Computed values

Nb3WO8 (#65) by DFT-r2SCAN → mean atomic volume 11.6 Å³/atom
rock-salt BaTe (Fm-3m), -3% uniaxial strain along [111] by PET-OMat-S (machine-learned potential) → mean atomic volume 44.1 Å³/atom [measured: unstrained BaTe (Fm-3m): volume = 42.62 Å³/atom (diffraction)]
Ga2AlN3 (#71) by DFT-r2SCAN → mean atomic volume 9.0 Å³/atom
AlInO3 (#194) by MACE-MPA-0 (machine-learned potential) → mean atomic volume 11.2 Å³/atom
IrCu2Al3 (#65) by DFT-PBEsol → mean atomic volume 13.1 Å³/atom
HfZrO4 (P-4m2), +2% uniaxial strain along [110] by vdW-DF2 → mean atomic volume 12.3 Å³/atom
GeSiO4 (#65) by DFT-r2SCAN → mean atomic volume 8.5 Å³/atom
Sb (#123) by DFT-PBEsol → mean atomic volume 28.7 Å³/atom [measured: Sb (R-3m): volume = 29.96 Å³/atom (4 K, diffraction)]